| Formula | Symmetry | Case | Theory | Remark | Result | measured |
|---|---|---|---|---|---|---|
| ordered Ta1.5Nb0.5CN | P3m1 | +1% [0001] uniaxial strain | DFT (LDA) | - | electronic density of states near the Fermi level (within about 0.2 eV) 0.597 states/eV per atom | - |
| CrVBi2 | P-3m1 | ε_biax = +0.8% in the (0001) plane | DFT-PBEsol | - | calculated band gap 0.00 eV | - |
| ordered Si0.5Ge2.5N4 | Pm | ε_biax = -0.75% in the (010) plane | PET-OMat-S (machine-learned potential) | - | atomic volume 12.2 Å³ per atom | - |
| VW | R-3m | - | DFT-PBE | doubtful: it includes the strain energy of another functional's geometry | total energy with respect to the Cmmm-ordered phase 0.588 meV per atom | - |
| YScAlN3 | Imm2 | - | DFT-PBEsol | - | atomic volume 11.4 Å³ per atom | - |
| ZrPtS4 | C2/m | -0.8% [001] uniaxial strain | optB88-vdW | - | calculated band gap 0.36 eV | - |
| WMoIrPt | Pmm2 | +2% [001] uniaxial strain | LDA (VWN) | - | electronic density of states near the Fermi level (within about 0.2 eV) 0.521 states/eV per atom; mean carrier speed at the Fermi energy 5.299 10⁵ m/s | - |
| Mn2Zn2OF6 | Fd-3m | - | PBE+U | - | formation enthalpy -2.44 eV per atom | - |
| TaW2Mo3C6 | P3m1 | - | DFT-PBE | - | calculated band gap 0.00 eV | - |
| KCl | Fm-3m | external pressure of 3 GPa | rev-vdW-DF2 | - | orientationally averaged effective hole mass (harmonic average) 1.376 m_0 | - |
| ordered Ge0.5625Si0.4375 | Pm | - | WC | doubtful: it includes the strain energy of another functional's geometry | formation enthalpy 0.02 eV per atom | - |
| ordered In0.75Al0.25N | R3m | - | CHGNet 0.3.0 (machine-learned potential) | - | Voigt–Reuss–Hill shear modulus 22.46 GPa; isotropic Young's modulus in the Voigt–Reuss–Hill (VRH) scheme 63.36 GPa; C11 162.5 GPa; C12 84.20 GPa; C13 91.45 GPa; C33 217.6 GPa | - |
| In2GaAl3N6 | Cm | ε_biax = +0.75% in the (001) plane | DFT-PBE | - | atomic volume 12.6 Å³ per atom | - |
| LaSc2S4Br | P4/mmm | - | DFT-PBEsol | - | unit-cell parameter a 4.771 Å; lattice constant c 10.04 Å; density 3.175 g/cc; mean distance to the closest neighbouring atom 2.557 Å; shortest bond length from Br to its first coordination sphere 2.581 Å; distance from Br to its farthest first-shell neighbor 2.581 Å | - |
| ScIn2GaO6 | R3 | ε_biax = +2% in the (0001) plane | DFT-r2SCAN | - | average electron effective mass 0.27 m_0 | - |
| antifluorite Rb2Se | - | external pressure of 1 GPa | DFT (LDA) | - | atomic volume 37.5 Å³ per atom | Rb2Se (Fm-3m) at ambient pressure: volume = 42.97 Å³/atom (diffraction) |